Computed values

| compound | space group | system | method | remark | result | measured |
|---|---|---|---|---|---|---|
| Sn$_3$GeSi$_8$ | Cm, No. 8 | -1.5% uniaxial strain along [001] | GGA-PBEsol | - | DOS near E$_F$ (about ±0.4 eV) 0.118 states/eV per atom; E$_{strain}$ 1.522 meV per atom; uniaxial tensile stress (negative in compression) -1.321 GPa | - |
| Ru3CoAgAl4 | Fmm2 | +3.6% biaxial strain in the (001) plane | SOGGA11 | doubtful: the average over energy may be far from the value at the Fermi level itself, and can even change the other way | DOS near E$_F$ (about ±0.2 eV) 0.821 states/eV per atom | - |
| Fr3Cs2AgSbP | R3m | - | AK13 | - | theoretical E$_g$^dir 2.410 eV | - |
| NaCl-type yttrium monoselenide | - | - | LDA | - | average volume per atom 22.5 Å^3/atom | volume = 23.76 Å³/atom (diffraction) |
| MoWPt4Si6 | Pm | -2% biaxial strain in the (001) plane | PET-OMAD-S (machine-learned potential) | - | average volume per atom 14.2 Å^3/atom | - |
| SrIr$_2$Si$_2$ | I4/mmm, No. 139 | +1.5% uniaxial strain along [100] | vdW-DF-C09 | - | DOS near E$_F$ (about ±0.2 eV) 0.276 states/eV per atom; E$_{strain}$ 2.688 meV per atom; uniaxial tensile stress (negative in compression) 3.320 GPa | - |
| ScPtAg$_2$ | P4/mmm, No. 123 | - | r²SCAN-L | - | average volume per atom 17.8 Å^3/atom | - |
| Ga7P6Sb | R3m | - | GGA-PBEsol | - | average volume per atom 21.2 Å^3/atom | - |
| InSe (indium monoselenide) | P6$_3$mc, No. 186 | - | PET-OMat-S+D3(BJ) (machine-learned potential) | - | Voigt–Reuss–Hill shear modulus 14.13 GPa; Hill-averaged Young's modulus 36.26 GPa; second-order elastic constant C$_{11}$ 61.59 GPa; second-order elastic constant C$_{12}$ 23.25 GPa; second-order elastic constant C$_{13}$ 13.49 GPa; second-order elastic constant C$_{33}$ 37.72 GPa | - |
| LuAu$_2$ | P6/mmm, No. 191 | +1.2% uniaxial strain along [0001] | PET-OMat-S (machine-learned potential) | - | average volume per atom 21.2 Å^3/atom | - |
| Nb5WCo4 | P4/mmm | - | GGA-PBEsol | - | incompressibility 228 GPa | - |
| BaNbSbO$_6$ | P312, No. 149 | - | MS2 | - | enthalpy of formation -2.43 eV atom⁻¹ | - |
| CaFeNiSi$_2$ | I$\bar{4}$m2, No. 119 | - | WC | doubtful: the average over energy may be far from the value at the Fermi level itself, and can even change the other way | DOS near E$_F$ (about ±0.2 eV) 0.509 states/eV per atom | - |
| Ti3Fe2Pt | P4/mmm | - | r²SCAN | - | incompressibility 205 GPa | - |
| RbMgBiCl6 | P312 | at 4.5 GPa | r²SCAN | - | onset energy of strong light absorption (abs. coeff. 10/μm) 4.530 eV; reflectance at 589 nm 10.71 %; refractive index at a wavelength of 589 nm 1.973; k (589 nm) 0.000; refractive index at a wavelength of 193 nm 1.439; k (193 nm) 1.348 | - |
| YbRuS$_3$ | Pnma, No. 62 | - | r²SCAN+rVV10 | doubtful: it includes the strain energy of another functional's geometry | enthalpy of formation -1.28 eV atom⁻¹ | - |
| HfMn$_2$Cu | P4/mmm, No. 123 | - | PET-OMat-S (machine-learned potential) | without LO-TO splitting | top zone-centre optical mode 201 1/cm | - |
| Ba$_2$Ca$_2$LiZn | Amm2, No. 38 | - | r²SCAN | - | average volume per atom 41.1 Å^3/atom | - |
| BAl$_4$P$_4$As | R3m, No. 160 | - | HSE | - | enthalpy of formation -0.46 eV atom⁻¹ | - |
| La$_2$Sc$_4$Sb$_2$S | Cm, No. 8 | on the lattice of La2Sc4As2S | GGA-PBEsol | - | DOS near E$_F$ (about ±0.2 eV) 0.876 states/eV per atom | - |
| In$_2$Ga$_2$Al$_3$Sb$_7$ | R3m, No. 160 | - | HSE | - | theoretical E$_g$^dir 0.569 eV | - |
| gamma-glycine (C$_2$H$_5$NO$_2$) | - | - | PBEsol+D3(BJ) | - | theoretical E$_g$^dir 5.070 eV | optical gap = 4.86 eV (UV-vis transmission) |
| C22H32Se4 | P-1 | - | HSE06+D3(BJ) | - | effective mass of electrons 4.96 m0 | - |
| ScPt$_6$Ag | P4/mmm, No. 123 | - | LDA | - | average volume per atom 15.0 Å^3/atom | - |
| InSb$_3$S$_2$Te$_4$ | Pm, No. 6 | -2% biaxial strain in the (001) plane | HSE06+D3 | - | theoretical E$_g$^dir 0.996 eV; E$_{strain}$ 5.881 meV per atom; average in-plane stress (tensile positive) -1.577 GPa | - |
| Ga | Pa-3 | - | WC | - | average volume per atom 18.4 Å^3/atom | Ga (Cmcm): volume = 18.68 Å³/atom (257 K, diffraction) |
| TlGaO$_2$ | Ima2, No. 46 | - | HSE | - | theoretical band gap 3.36 eV | - |
| C10H10FeN4O10 | P-1 | at 1.5 GPa | B3LYP | - | magnetization M 0.11 μ_B/atom | - |
| MgSiB$_4$ | P6/mmm, No. 191 | - | PET-MAD-S 1.6 (machine-learned potential) | without LO-TO splitting | top zone-centre optical mode 863 1/cm | - |
| KSeO$_4$ | P$\bar{1}$, No. 2 | +2.25% uniaxial strain along [100] | r²SCAN | doubtful: it relaxed to a cell whose proportions differ from the given one's by over 8% | average volume per atom 17.2 Å^3/atom | - |
| NiPt3O8 | P-3m1 | +0.75% biaxial strain in the (0001) plane | rev-vdW-DF2 | - | average volume per atom 11.4 Å^3/atom | - |
| HgS (mercury sulfide) | R3m, No. 160 | - | TASK | - | orientationally averaged effective hole mass (harmonic average) 0.125 m0 | - |